{"compound": "SnMg7", "space_group": "Fm-3m, No. 225", "system": "+3% (001) biaxial strain", "method": "HSEsol", "density of states within about 0.2 eV of the Fermi level [states/eV per atom]": 0.332}
{"compound": "C4H6O2", "space_group": "P21/c, No. 14", "system": "external pressure of 1.5 GPa", "method": "r²SCAN+D4", "hole mass (harmonic mean over directions) [m_e]": 3.758}
{"compound": "Pd2Rh2SbAs", "space_group": "P4mm, No. 99", "system": "under uniaxial strain of -2% in the [110] direction", "method": "MACE-MPA-0 (machine-learned potential)", "volume [Å³ per atom]": 16.9}
{"compound": "InY3N", "space_group": "Pm-3m, No. 221", "system": "lattice parameters set to Y3TiN values", "method": "DFT (r2SCAN)", "bulk modulus [GPa]": 90}
{"compound": "AlNaS2", "space_group": "R3m, No. 160", "system": "lattice parameters set to AgAlS2 values", "method": "hybrid DFT (HSE06)", "computed smallest direct gap [eV]": 4.024, "median energy of the optical transitions [eV]": 8.024}
{"compound": "Cu7Fe", "space_group": "I4/mmm, No. 139", "system": "lattice parameters set to FePd7 values", "method": "PBEsol+SOC", "net magnetic moment [μB per atom]": 0.40}
{"compound": "SrCa3Po4", "space_group": "Pm-3m", "system": "+0.5% biaxial strain in the (110) plane", "method": "DFT (r2SCAN)", "volume [Å³ per atom]": 36.7}
{"compound": "ScLa2Te", "space_group": "R-3m, No. 166", "method": "hybrid DFT (HSE06)", "volume [Å³ per atom]": 34.2}
{"compound": "Mg4CdS3Te2", "space_group": "Imm2, No. 44", "method": "PET-OMAD-S (machine-learned potential)", "lowest optical phonon at the zone centre (negative if imaginary) [cm⁻¹]": 32.27}
{"compound": "Sn8Ge7Si", "space_group": "P3m1", "system": "+0.5% biaxial strain in the (11-20) plane", "method": "DFT (PBEsol)", "volume [Å³ per atom]": 28.6}
{"compound": "ZnHgMg2S4", "space_group": "Cm, No. 8", "system": "-1.5% (010) biaxial strain", "method": "DFT (r2SCAN)", "volume [Å³ per atom]": 22.2}
{"compound": "ordered Cr3Sn0.5Si0.5", "space_group": "P-3, No. 147", "method": "hybrid DFT (HSE06)", "computed band gap [eV]": 0.00}
{"compound": "AgSbTe2 (silver antimony telluride)", "space_group": "Amm2, No. 38", "observed": "AgSbTe2 (P4/mmm): volume 27.91 Å³/atom (293 K, diffraction)", "method": "DFT (PBEsol)", "volume [Å³ per atom]": 26.6}
{"compound": "HfZnO3", "space_group": "R-3, No. 148", "system": "lattice parameters set to ZnTiO3 values", "method": "r²SCANh", "computed smallest direct gap [eV]": 5.905}
{"compound": "MoSe2", "space_group": "C2/m", "system": "+2.25% biaxial strain in the (100) plane, other dimensions held", "observed": "unstrained MoSe2 (2H, P63/mmc): band gap 1.16 eV (single crystal, 300 K, FTIR transmission)", "method": "hybrid DFT (HSE06)", "computed band gap [eV]": 0.00}
{"compound": "Cr3Pb2As2O2", "space_group": "I-4m2, No. 119", "system": "-1% (001) biaxial strain", "method": "DFT (LDA)", "density of states within about 0.2 eV of the Fermi level [states/eV per atom]": 0.674, "spin polarisation near the Fermi level [%]": 45.10, "largest spin moment on one atom [μB]": 2.980}